CsAlS2 (space group R-3m)
functional: AK13
computed smallest valence-to-conduction band gap at the same k-point: 4.234 eV

AuAlS2 (space group R3m)
functional: r2SCAN50
computed smallest valence-to-conduction band gap at the same k-point: 4.931 eV
median optical transition energy: 9.246 eV

Nb2MoO8 (space group Cmm2)
functional: v2-sregTM
computed smallest valence-to-conduction band gap at the same k-point: 1.844 eV

Sc4Al3N7 (space group R3m)
functional: mBEEF
computed smallest valence-to-conduction band gap at the same k-point: 1.938 eV

C4H4FN3O (space group P21/c), at 4 GPa
functional: DD-r2SCANH
computed smallest valence-to-conduction band gap at the same k-point: 5.888 eV

ordered Sr2Zn0.5Cd0.5Si2OS6 (space group P-4)
functional: HSE06 hybrid DFT
computed smallest valence-to-conduction band gap at the same k-point: 4.503 eV
orientationally averaged effective hole mass (harmonic average): 1.285 m_e

α-trizinc diphosphide (space group P42/nmc), -1.2% uniaxial strain along [001]
functional: PBE0@PBE
computed smallest valence-to-conduction band gap at the same k-point: 1.646 eV
observed: unstrained Zn3P2 (tetragonal, P42/nmc): band gap 1.5 eV (direct)

Lu3CuGeS7 (space group P63), at 7.5 GPa
functional: HSE06 hybrid DFT
computed smallest valence-to-conduction band gap at the same k-point: 2.796 eV

ferroelectric LiNbO3 (space group R3c), +4.5% shear strain between [0001] and [11-20]
functional: HSE06 hybrid DFT
computed smallest valence-to-conduction band gap at the same k-point: 5.023 eV
strain energy per atom: 4.014 meV/atom
shear stress σs: 2.806 GPa
observed: unstrained LiNbO3 (R3c): smallest direct gap 4.0 eV (single crystal, 298 K, direct transition)

HfSn4Se10 (space group P-3m1), -3% uniaxial strain along [1-100]
functional: HSE06+D3
computed smallest valence-to-conduction band gap at the same k-point: 1.624 eV
strain energy per atom: 7.726 meV/atom
applied uniaxial stress (σ > 0 for tension): -3.264 GPa

Rb2SrSn2S4 (space group C2/m), -1% biaxial strain in the (001) plane
functional: TM
computed smallest valence-to-conduction band gap at the same k-point: 1.014 eV

C38H40Cl6N6O2S2 (space group P-1), at 1 GPa
functional: HSE06+D3(BJ)
computed smallest valence-to-conduction band gap at the same k-point: 1.007 eV
orientationally averaged effective hole mass (harmonic average): 0.851 m_e

ordered BaHf0.75Ti0.25O3 (space group Amm2)
functional: AM05
computed smallest valence-to-conduction band gap at the same k-point: 3.067 eV

Mg2HfZrN4 (space group P2/m), -2% biaxial strain in the (001) plane
functional: MGGAC
computed smallest valence-to-conduction band gap at the same k-point: 1.600 eV

ordered Mg0.4Hg0.6S0.8Se0.2 (space group I-4m2)
functional: GGA-PBEsol
computed smallest valence-to-conduction band gap at the same k-point: 0.469 eV

Sr4Ga6O12S (space group I-43m), +1.5% biaxial strain in the (001) plane
functional: HSE06 hybrid DFT
computed smallest valence-to-conduction band gap at the same k-point: 3.717 eV

tetragonal potassium metaniobate, +5.4% shear strain between [110] and [001]
functional: GW (G₀W₀@r2SCAN)
computed smallest valence-to-conduction band gap at the same k-point: 4.592 eV

HgZn4Te5 (space group R3m), +2% uniaxial strain along [0001], other dimensions held
functional: WC
computed smallest valence-to-conduction band gap at the same k-point: 0.355 eV

CdIn2GeP4 (space group I-42m), on the lattice of CdIn2GeAs4
functional: evGW@r2SCAN
computed smallest valence-to-conduction band gap at the same k-point: 0.821 eV

CsPbI3 (caesium lead iodide) (space group Cmcm)
functional: optB88-vdW
computed smallest valence-to-conduction band gap at the same k-point: 2.439 eV

CSe2 (carbon diselenide) (space group Pa-3), at 1.5 GPa
functional: DFT-LDA
computed smallest valence-to-conduction band gap at the same k-point: 1.869 eV

ordered Sc0.6Al0.4N (space group I-4m2)
functional: vdW-DF
computed smallest valence-to-conduction band gap at the same k-point: 2.241 eV

Li4CuBr5 (space group R3m), +1% uniaxial strain along [11-20]
functional: AM05
computed smallest valence-to-conduction band gap at the same k-point: 2.002 eV

CdTeMoO6 (space group P21212), on the lattice of CoTeMoO6
functional: r2SCAN meta-GGA
computed smallest valence-to-conduction band gap at the same k-point: 3.268 eV
observed: unstrained CdTeMoO6 (tetragonal, P-421m): band gap 3.59 eV

InGa6As7 (space group R3m), -2.4% biaxial strain in the (0001) plane, other dimensions held
functional: HSE06 hybrid DFT
computed smallest valence-to-conduction band gap at the same k-point: 1.163 eV

SnTe (tin monotelluride) (space group Pnma), +1.6% biaxial strain in the (100) plane
functional: rev-vdW-DF2
computed smallest valence-to-conduction band gap at the same k-point: 0.477 eV
observed: unstrained SnTe (rock-salt, Fm-3m): band gap 0.3 eV (0 K, direct)

C8H6I4 (space group P-1)
functional: HSE06+D3(BJ)
computed smallest valence-to-conduction band gap at the same k-point: 3.559 eV
orientationally averaged effective hole mass (harmonic average): 1.129 m_e

SrInAlSe4 (space group P4/nbm), on the lattice of SrGaAlSe4
functional: HSE06 hybrid DFT
computed smallest valence-to-conduction band gap at the same k-point: 2.991 eV

BN (boron nitride) (space group Fmm2), +1.5% shear strain between [100] and [010]
functional: HSE06 hybrid DFT
remark: doubtful: the k-points may have missed a band edge, or a crossing of bands
computed smallest valence-to-conduction band gap at the same k-point: 5.891 eV
observed: BN (hexagonal (layered), P63/mmc): smallest direct gap 6.42 eV (film, 300 K, photocurrent excitation spectroscopy)

Be2CuScTe4 (space group I-42m), on the lattice of Be2CuGaTe4
functional: DD-r2SCANH
computed smallest valence-to-conduction band gap at the same k-point: 2.108 eV

SrW2O6 (space group C2/m)
functional: HSE06 hybrid DFT
computed smallest valence-to-conduction band gap at the same k-point: 2.555 eV

GaNbO4 (space group Pnc2)
functional: AM05
computed smallest valence-to-conduction band gap at the same k-point: 3.107 eV